With r2SCAN, we obtain for BaTe2 (space group C2/c) an average volume per atom of 41.6 Å³/atom.

With r2SCAN+U, we obtain for Cs2FeO4 (space group C2/m) an average volume per atom of 21.3 Å³/atom.

Calculations on Ba5PdZn4 (space group P-1, #2) with r2SCAN yield an average volume per atom of 34.4 Å³/atom.

Calculations on gamma-nickel orthosilicate with HSE06 yield an average volume per atom of 9.3 Å³/atom. Measurements on it find a volume of 9.30 Å³/atom (296 K, diffraction).

With PBE, we obtain for Ti2ZnB2 (space group Cmmm, #65) an average volume per atom of 11.3 Å³/atom.

With r2SCAN, we obtain for Zr8O (space group P-3m1) an average volume per atom of 21.2 Å³/atom.

Calculations on KCuCrF6 (space group P4mm, #99) with r2SCAN+U yield an average volume per atom of 13.9 Å³/atom. Measurements on KCuCrF6 (P21/c) find a volume of 13.50 Å³/atom (diffraction).

With PBE, we obtain for CrO2Cl2 (space group Fdd2, #43) an average volume per atom of 31.3 Å³/atom.

Calculations on MgPoF6 (space group R-3, #148) with r2SCAN yield an average volume per atom of 14.8 Å³/atom.

Calculations on YMgAl (space group Imma) with PBE yield an average volume per atom of 22.8 Å³/atom.

Calculations on sodium bismuth tungstate (NaBiW2O8) (space group P-1, #2) with HSE06 yield an average volume per atom of 13.6 Å³/atom.

With r2SCAN+rVV10, we obtain for MgSbS2Br (space group C2/m) an average volume per atom of 23.2 Å³/atom.

With r2SCAN+rVV10, we obtain for CsZn4P3 (space group P4/mmm) an average volume per atom of 21.0 Å³/atom. In the lab, it shows a volume of 21.56 Å³/atom (200 K, diffraction).

Calculations on Co3Fe3O8 (space group R-3m) with r2SCAN yield an average volume per atom of 10.2 Å³/atom.

With r2SCAN, we obtain for NaBaAlF6 (space group F-43m, #216) an average volume per atom of 14.5 Å³/atom. In experiments on NaBaAlF6 (Pna21), the volume is 13.93 Å³/atom (diffraction).

Calculations on HfPdAl (space group P-62c) with r2SCAN yield an average volume per atom of 17.3 Å³/atom.

With r2SCAN, we obtain for KSr2ScSe4 (space group C2/m) an average volume per atom of 28.1 Å³/atom.

Calculations on UWO6 (space group C2/c, #15) with r2SCAN yield an average volume per atom of 15.6 Å³/atom.

With r2SCAN, we obtain for Ni9Ga7 (space group Immm, #71) an average volume per atom of 11.7 Å³/atom.

Calculations on FeAsTe (space group P21/c) with r2SCAN+rVV10 yield an average volume per atom of 17.8 Å³/atom.

Calculations on CoRuF6 (space group P312, #149) with PBE yield an average volume per atom of 17.2 Å³/atom.

With r2SCAN, we obtain for Ta4WC3 (space group P63/mmc) an average volume per atom of 12.9 Å³/atom.

With r2SCAN+rVV10, we obtain for RbWMoBr7 (space group P1, #1) an average volume per atom of 28.3 Å³/atom.

With r2SCAN+rVV10, we obtain for H4Si6CO12 (space group R-3m, #166) an average volume per atom of 17.2 Å³/atom.